Computed values

LiCu2Ge (#225) by r2SCAN-L -> volume 13 Å³/atom; vs experiment: volume = 12.78 Å³/atom (diffraction)
Bi3AsSe6 (#160), +2% biaxial strain in (0001), no Poisson relaxation by rVV10 (remark: doubtful: the gap is so narrow that the bands may be crossed or inverted) -> calculated band gap 0.1 eV
B2 NiAl (#221), [001], [110] shear strain component = +2.25% by GGA-PBEsol -> density of states within about 0.2 eV of the Fermi level 0.415 states/eV per atom, mean Fermi velocity 6.984 10⁵ m/s, energy relative to the unstrained cell 2.521 meV/atom, shear stress 3.034 GPa
BaYB2O6 (R-3) by MACE-MPA-0 (machine-learned potential) -> formation energy -2.9 eV/atom
HgAlSBr (#156) by vdW-DF3-opt2 -> calculated band gap 1.6 eV
InTaO4 (F-43m) by rSCAN -> formation energy -2.4 eV/atom
MoAu5 (#10) by GGA-PBEsol -> net magnetic moment 0.3 μB/atom
Ta2AlC MAX phase (P63/mmc), -3% biaxial strain in the (11-20) plane by DFT-LDA -> calculated band gap 0.0 eV; vs experiment: unstrained Ta2AlC (211 MAX phase, P63/mmc): band gap = 0 eV (a metal, no gap)